| Compound | Space group | System | Method | Remark | Result | observed |
|---|---|---|---|---|---|---|
| Ga4PAs2Sb | I-4 | -3% uniaxial strain along [110] | HSE06 hybrid DFT | - | calculated minimum direct band gap 1.040 eV; strain-induced change in total energy 8.232 meV atom⁻¹; σ (uniaxial, tension positive) -3.772 GPa | - |
| orthorhombic VWRhPd | Pmmm | - | HSE06 hybrid DFT | - | average volume per atom 14.0 Å³ per atom | - |
| orthorhombic Cu$_2$ZnI$_2$Cl$_2$ | Cmm2 | - | LDA (VWN) | - | m$_h$* (harmonic average over directions) 0.857 m₀ | - |
| In2Ga2S5Se | C2 | -4.5% uniaxial strain along [100], other dimensions held | HSE06 hybrid DFT | - | calculated E$_{gap}$ 1.31 eV | - |
| cubic Ca$_3$GaO | Pm-3m | - | optB88-vdW | - | average volume per atom 21.6 Å³ per atom | - |
| tetragonal GeS$_2$ | I-42d | - | DD-r2SCANH | - | calculated minimum direct band gap 4.312 eV | - |
| tetragonal NaLiIn$_2$O$_4$ | I-4 | - | r2SCAN meta-GGA | doubtful: two programs disagree under PBEsol | c-axis length 9.681 Å | - |
| rhombohedral ScAlN$_2$ | R-3m | - | SCAN | - | average electron effective mass 0.38 m₀ | - |
| tetragonal CoNiCu | P4mm | - | BEEF-vdW | - | average volume per atom 11.5 Å³ per atom | - |
| MgIn3Ga2O8 | Imm2 | - | r2SCAN meta-GGA | - | mean interatomic distance between indium and its 4 nearest neighbouring atoms 2.162 Å | - |
| sanmartinite (ZnWO$_4$) | - | uniaxial [010] strain of +2% | HSE06 hybrid DFT | - | average volume per atom 11.2 Å³ per atom | unstrained ZnWO4 (P2/c): volume = 11.07 Å³/atom (293 K, diffraction) |
| tetragonal TiNbZn$_2$ | P4/mmm | uniaxial [100] strain of +2% | rev-vdW-DF2 | - | density of states N(E) averaged over approximately E$_F$ ± 0.2 eV 0.702 states/eV per atom; mean Fermi velocity ⟨v$_F$⟩ 3.742 10⁵ m/s; strain-induced change in total energy 2.482 meV atom⁻¹; σ (uniaxial, tension positive) 2.419 GPa | - |
| hexagonal Ca$_3$ZnAl$_3$Ga$_2$ | P-62m | in the unit cell of Ca$_3$ZnAl$_3$Sn$_2$ | TM | - | density of states N(E) averaged over approximately E$_F$ ± 0.2 eV 0.478 states/eV per atom | - |
| rhombohedral BaPd$_2$Sn | R-3m | - | HSE06 hybrid DFT | - | density of states N(E) averaged over approximately E$_F$ ± 0.2 eV 0.527 states/eV per atom; mean Fermi velocity ⟨v$_F$⟩ 6.446 10⁵ m/s | - |
| zinc-blende CdTe | F-43m | +2.25% shear strain between [001] and [110] | DFT (PBEsol) | doubtful | ε(0) 12.0 | unstrained CdTe (zincblende, F-43m): static permittivity = 10.2 (300 K) |
| hexagonal Ti$_2$Sn | P6$_3$/mmc | - | MACE-MPA-0 (machine-learned potential) | - | average volume per atom 18.2 Å³ per atom | volume = 17.81 Å³/atom (diffraction) |